Computed values

According to r²SCAN+rVV10, BiSb3S6 (space group P21/m) has a bulk modulus K of 28 GPa. At the hybrid DFT (HSE06) level, Ca15Pd(O2)16 (space group No. 139) shows a calculated energy band gap of 2.1 eV. According to r²SCAN+rVV10, KMgHfF7 (space group Cmcm) has a density of 4.62 g cm⁻³, a decomposition energy ΔEd (compound minus competing phases) of 15 meV per atom and an E_coh per atom of 5.44 eV per atom. According to DFT (r2SCAN), H at an interstitial site in Hf3TaMo4C8 (space group No. 194) has an E_bind (single H interstitial) of -1.94 eV, an excess volume of the cell with one added H atom over the pristine cell of 2.6 Å³ and a difference in total cell magnetic moment (with minus without one interstitial H atom) of 0.00 μB. According to DFT (PBEsol), TiPtGa (space group No. 194) has a magnetization M of 0.0 μB per atom. At the r²SCAN+rVV10 level, BiInS3 (space group No. 62) shows a density of 6.11 g cm⁻³, a decomposition energy ΔEd (compound minus competing phases) of 43 meV per atom and an E_coh per atom of 3.46 eV per atom. According to DFT (r2SCAN), MnFe3Co4 (space group No. 229) has an average volume per atom of 12 Å^3/atom. At the DFT (r2SCAN) level, CeCoSi2 (space group No. 63) shows a bulk modulus K of 119 GPa. According to r²SCAN+rVV10, MgGa3As3Te (space group R3m) has a shear modulus of 32 GPa and a Young's modulus E of 81 GPa. According to r²SCAN+rVV10, CsPd10Sn2Te4 (space group No. 123) has a density of 8.00 g cm⁻³, a decomposition energy ΔEd (compound minus competing phases) of 19 meV per atom, an E_coh per atom of 4.19 eV per atom and a DOS at the Fermi level of 0.44 per eV per atom. According to DFT (r2SCAN), the (001) surface of K6Bi2O (space group Amm2) (remark: on the first side of (001), nearest to K) has an energy barrier for dissociating gaseous H2 on the surface (r²SCAN) of 0.05 eV and a r2SCAN transition-state energy for H2 dissociation of 0.05 eV. According to DFT (r2SCAN), Nb3Ni4P4S4 (space group No. 160) (remark: the magnetic order is undecided) has a max. atomic moment of 0.46 μB, a magnetisation μ0M of 0.04 T, an unsigned degree of spin polarisation at EF of 22 % and a magnetic energy difference ΔE = E_other − EFM (lowest-energy other order) of 0.0 meV per magnetic atom. According to mBJ, AgHgCdGaS4 (space group No. 7) has a calculated Eg^dir − Eg (mBJ) of 0.00 eV. At the DFT (PBEsol) level, the (111) Al2O3 surface (space group No. 15) shows an ionization potential (IP) of 6.7 eV. At the an estimate of Ce³⁺'s light (PBEsol ΔSCF and a learned potential's force constants, scaled to measurement) level, Rb2GdLuO4 (space group No. 10) shows an estimated Ce³⁺ 5d→4f emission energy of 2.03 eV. According to DFT (r2SCAN), Zr3N4 (space group No. 176) has a magnetization M of 0.0 μB per atom.